First-principles data

Within PET-OMat-S (machine-learned potential), SrGe2SiS5 (Cm) is found to have an enthalpy of formation of -0.61 eV atom⁻¹. Within DFT-LDA, TlInAsBr (Fmmm) is found to have a lowest zone-center optical phonon frequency (negative if imaginary) of 26.48 cm^-1. Within DFT-LDA, MnTe (P6_3/mmc) (+1.5% biaxial strain parallel to (11-20), zero out-of-plane strain) is found to have a Fermi velocity averaged over the Fermi surface of 3.063 10⁵ m/s, a largest atomic spin magnetic moment of 4.259 Bohr magnetons, a total energy per atom referenced to zero strain of 3.171 meV/atom and a mean in-plane stress (negative in compression) of 1.744 GPa. Measurements on MnTe (P63/mmc) find an ordered moment of 4.62 μB (for Mn, at 2 K, by neutron diffraction, on a single crystal). TaNb2C3 (Amm2) (in the TaNb2N3 lattice) was studied in optB88-vdW, where its DOS near EF (about ±0.2 eV) equals 0.727 states/eV per atom. Within GGA-PBE, ordered YSc0.5In0.25Ga0.25N2 (Pm) is found to have a theoretical density of 5.876 g/cm³, an average nearest-neighbour interatomic distance of 2.314 angstrom, an a-axis lattice constant of 5.812 angstrom, a unit-cell parameter b of 3.362 angstrom, a c-axis lattice parameter of 10.91 angstrom and an angle between the a and c axes of the conventional cell of 100.4 °. ZnSiN2 (P-6m2) (under 6 GPa pressure) was studied in r²SCAN+rVV10, where its DOS near EF (about ±0.2 eV) equals 0.244 states/eV per atom and its Fermi velocity averaged over the Fermi surface equals 5.365 10⁵ m/s. Within rigid-ion Morse (force field), Sc2O3 (P-3m1) (+3.6% uniaxial strain along [11-20]) (remark: doubtful: it relaxed to a cell whose proportions differ from the given one's by over 8%) is found to have an atomic volume of 11.9 Å³/atom. In the lab, unstrained Sc2O3 (Ia-3) shows a volume of 11.92 Å³/atom (diffraction). Within GGA-PBE, CaNi4Sn2 (I4/mcm) is found to have a largest atomic spin magnetic moment of 0.000 Bohr magnetons. EuZnBr4 (I41/a) was studied in PBE+U, where its a-axis lattice constant equals 6.929 angstrom and its c-axis lattice parameter equals 15.51 angstrom. Pb3S2Se (P-3m1) was studied in HSE, where its calculated band gap equals 0.67 eV. CoPdSi4 (R-3m) (under uniaxial strain of -1% in the [0001] direction) was studied in GGA-PBEsol (remark: doubtful: the average over energy may be far from the value at the Fermi level itself, and can even change the other way), where its DOS near EF (about ±0.4 eV) equals 0.226 states/eV per atom. Within PET-MAD-S 1.6+D3(BJ) (machine-learned potential), In2GaAlAs4 (Pmm2) is found to have a G_VRH of 31.77 GPa, an E_VRH of 81.51 GPa, a Poisson's ratio (Voigt–Reuss–Hill average) of 0.283, an empirical Vickers hardness estimate of 4.797 GPa, a longitudinal sound velocity vl (polycrystalline) of 4.506 km s⁻¹ and a polycrystalline shear wave velocity of 2.479 km s⁻¹. cubic SrTiO3 (Pm-3m) (-1.2% equibiaxial strain in (110)) was studied in GGA-PBE, where its calculated band gap equals 1.79 eV. Measurements on unstrained SrTiO3 (Pm-3m) find a band gap of 3.2 eV (298 K). Within GGA-PBEsol, Fe3Pd2 (I4/mmm) is found to have a largest atomic spin magnetic moment of 2.793 Bohr magnetons. Within GGA-PBE, ordered Hf0.25Zr0.75Si0.75Ge0.25 (Pm) is found to have a mean bond length between the Zr site and its 7 nearest neighbours of 2.799 angstrom. BaNb3O6 (R3m) was studied in DFT-LDA, where its DOS near EF (about ±0.2 eV) equals 0.341 states/eV per atom. ordered Hf0.5Ti0.5Si2 (Amm2) (-1.5% equibiaxial strain in (001)) was studied in PW91, where its atomic volume equals 15.3 Å³/atom. Within GGA-PBE, LaCo2Zn (P63/mmc) is found to have a magnetic moment of 0.43 μ_B/atom. Within GGA-PBE, NiAuSn8 (C222) is found to have an atomic volume of 25.3 Å³/atom. Within r²SCAN, Ti3ZrNb2N6 (P3m1) (at 12 GPa) is found to have a relative volume variation of -3.697 %. four-layer hexagonal BaRuO3 was studied in GGA-PBEsol, where its a-axis lattice constant equals 5.703 angstrom, its c-axis lattice parameter equals 9.455 angstrom, its theoretical density equals 7.143 g/cm³ and its average nearest-neighbour interatomic distance equals 2.159 angstrom. In experiments on it, a = 5.73, c = 9.5 Å (4H, ceramic). Within HSE, rhombohedral KNbO3 (R3m) is found to have a calculated smallest valence-to-conduction band gap at the same k-point of 4.713 eV. Ca2Ge (Pnma) (-0.5% equibiaxial strain in (001)) was studied in GGA-PBEsol, where its calculated band gap equals 0.19 eV. NbNiGe2Si2 (F222) was studied in PW91, where its calculated band gap equals 0.00 eV.